Computed values

KTaVCl7 in P42/mmc / r²SCAN+rVV10 / net spin moment: 0.00 μB per atom
RaCa2Bi2 in Pnma / DFT-HSE06 / calculated band gap Eg: 0.14 eV
ScZnAl in P-62m / DFT-r2SCAN / calculated density: 4.26 g cm⁻³ / cohesive energy Ec: 3.46 eV per atom / DOS at EF: 0.22 per eV per atom
CeRe3C2 in P6/mmm / DFT-r2SCAN / volume per atom: 13.2 A^3/atom
RbBr3 in Pnma / r²SCAN+rVV10 / calculated density: 3.97 g cm⁻³ / decomposition energy ΔEd (compound minus competing phases): -47 meV/atom / cohesive energy Ec: 2.38 eV per atom
L12 Pt3Zn / DFT-PBE / volume per atom: 15.2 A^3/atom [expt.: volume 14.75 Å³/atom (diffraction)]
Tl2AuSbSe4 in I-42m / r²SCAN+rVV10 / volume per atom: 27.4 A^3/atom
CuMnO3 in P-1 / DFT-r2SCAN / calculated density: 5.74 g cm⁻³ / decomposition energy ΔEd (compound minus competing phases): 11 meV/atom / cohesive energy Ec: 4.63 eV per atom
NiHfWO6 in P42nm / r²SCAN+U / calculated minimum direct energy gap: 2.93 eV
OsTeSe in Pmn21 / r²SCAN+rVV10 / volume per atom: 20.7 A^3/atom
Mn3Cr4O12 in R3c / r²SCAN+U / net spin moment: 1.11 μB per atom
Mn2NiRh in P4/mmm / DFT-r2SCAN / formation energy: -0.38 eV per atom
Li2CoAlO4 in R-3m / DFT-r2SCAN / volume per atom: 8.0 A^3/atom
Ca7N in R-3 / r²SCAN+rVV10 / calculated density: 1.77 g cm⁻³ / decomposition energy ΔEd (compound minus competing phases): 15 meV/atom / cohesive energy Ec: 2.87 eV per atom / DOS at EF: 0.92 per eV per atom
KAlTe2 in I4/mcm / r²SCAN+rVV10 / volume per atom: 31.7 A^3/atom
Ra2P2PoS5 in P-1 / r²SCAN+D4 / volume per atom: 28.8 A^3/atom